First-principles data

Crystal & Symmetry & Case & Functional & Remark & Result & experiment \\
\hline
delafossite CuLaO2 & - & +1% uniaxial strain along [11-20] & HSE06 & - & frequency of the lowest Γ-point optical mode (negative values denote imaginary frequencies) 114.6 cm^-1 & - \\
monoclinic Zn3Mg3GeO8 & C2/m & - & SevenNet-l3i5 (machine-learned potential) & - & atomic volume 10.5 Å^3/atom & - \\
tetragonal Al4NAs2P & I-4 & - & PBEsol & - & heat of formation -0.61 eV per atom & - \\
tetragonal Co2CaSi2 & I4/mmm & - & r2SCAN & - & lattice parameter along the a axis 3.866 Å; c 9.881 Å; density ρ 4.816 g/cc; mean distance to the closest neighbouring atom 2.406 Å & a = 3.916, c = 9.918 Å (X-ray diffraction) \\
orthorhombic W3TiTa2 & Cmmm & - & optB88-vdW & - & near-Fermi-level density of states (DOS, window half-width ≈ 0.2 eV) 1.037 states/eV per atom & - \\
tetragonal TaSiAs & P4/nmm & - & PET-OMAD-S (machine-learned potential) & - & stiffness matrix element C44 99.27 GPa; Poisson's ratio (Voigt–Reuss–Hill average) 0.256; speed of sound (longitudinal, polycrystalline) 5.393 km/s; speed of sound (shear waves, polycrystal) 3.090 km/s; Debye temperature from elastic constants 406.9 K & - \\
monoclinic In4TeS3 & Pm & - & r2SCAN & - & heat of formation -0.60 eV per atom & - \\
trigonal Ga4YBN6 & P3m1 & - & LDA & doubtful: it includes the strain energy of another functional's geometry & heat of formation -0.77 eV per atom & - \\
trigonal HgMnS2 & P3m1 & - & PBEsol & - & atomic volume 23.3 Å^3/atom & - \\
tetragonal sodium gallate (NaGaO2) & I-42d & -1% biaxial strain in the (100) plane & RS-DDH & - & calculated bandgap energy 6.00 eV & - \\
rhombohedral In3AlP3Bi & R3m & - & PBEsol & - & atomic volume 26.7 Å^3/atom & - \\
CuAu-ordered copper indium sulfide & - & +1% biaxial strain in the (001) plane & r2SCAN & - & atomic volume 21.4 Å^3/atom & unstrained CuInS2 (I-42d): volume = 21.22 Å³/atom (diffraction) \\
tetragonal Pd2Ta5 & I4/mmm & +2.4% biaxial strain in the (001) plane & HSE06 & - & calculated bandgap energy 0.00 eV & - \\
orthorhombic SnVO4 & Cmmm & - & PBEsol+SOC & - & maximum atom-resolved spin moment 0.998 μB; maximum absolute local orbital moment 0.031 μB & - \\
AuAg3 & I4/mmm & -3% biaxial strain in the (001) plane & MACE-MPA-0 (machine-learned potential) & - & atomic volume 17.7 Å^3/atom & - \\
cubic SnNi3N & Pm-3m & -3% biaxial strain in the (111) plane & HSE06 & - & near-Fermi-level density of states (DOS, window half-width ≈ 0.2 eV) 0.265 states/eV per atom & - \\
tetragonal MoNbTiGe & P4mm & - & HSE06 & - & stiffness matrix element C13 123.4 GPa; stiffness matrix element C33 351.2 GPa; stiffness matrix element C44 95.11 GPa; Poisson's ratio (Voigt–Reuss–Hill average) 0.298; speed of sound (longitudinal, polycrystalline) 6.199 km/s; speed of sound (shear waves, polycrystal) 3.325 km/s & - \\
tetragonal Hg5S2SeTe2 & I-4m2 & - & PET-OMat-S+D3(BJ) (machine-learned potential) & - & heat of formation -0.13 eV per atom & - \\
hexagonal zinc telluride (ZnTe) & P6422 & - & LDA & - & calculated direct band gap 0.576 eV & ZnTe (zincblende, F-43m): band gap = 2.3 eV \\
orthorhombic Y2S2Te & Immm & - & HSE06 & - & atomic volume 30.2 Å^3/atom & - \\
Al5P4As & I-4m2 & -2.4% uniaxial strain along [100] & GFN1-xTB (tight binding) & - & atomic volume 21.2 Å^3/atom & - \\
ScGa2AlN4 & Cmmm & - & PBEsol & doubtful & reciprocal of the direction-averaged inverse hole effective mass 0.426 m0 & - \\
trigonal MoNbZrN3 & P-3m1 & - & r2SCAN & - & atomic volume 10.9 Å^3/atom & - \\
triclinic Bi2Hg3I2 & P-1 & - & r2SCAN+D3(BJ) & - & atomic volume 38.0 Å^3/atom & - \\
monoclinic Sr5AsP7 & Cm & - & PBEsol & - & heat of formation -0.90 eV per atom & - \\
ScAlN2 & P3m1 & at 10 GPa & PBEsol & - & atomic volume 11.1 Å^3/atom & - \\
HfSi2GeO8 & Cmmm & - & SCAN+rVV10 & - & reciprocal of the direction-averaged inverse hole effective mass 1.557 m0 & - \\
In & I4/mmm & - & MN15-L & - & near-Fermi-level density of states (DOS, window half-width ≈ 0.2 eV) 0.430 states/eV per atom; average Fermi velocity 15.68 10⁵ m/s & - \\
tetragonal Ga6ZnCa & P4/mmm & - & PBEsol & - & bulk modulus K 54 GPa & - \\
rhombohedral RhCuNa2Cl6 & R3 & - & PBEsol & - & Debye temperature from elastic constants 185.7 K & - \\
orthorhombic AuPtCa2 & Amm2 & - & HSE06 & - & near-Fermi-level density of states (DOS, window half-width ≈ 0.2 eV) 0.324 states/eV per atom; average Fermi velocity 6.815 10⁵ m/s & - \\
rhombohedral CdBe3SeTe3 & R3m & - & GFN1-xTB (tight binding) & - & frequency of the lowest Γ-point optical mode (negative values denote imaginary frequencies) 36.45 cm^-1 & - \\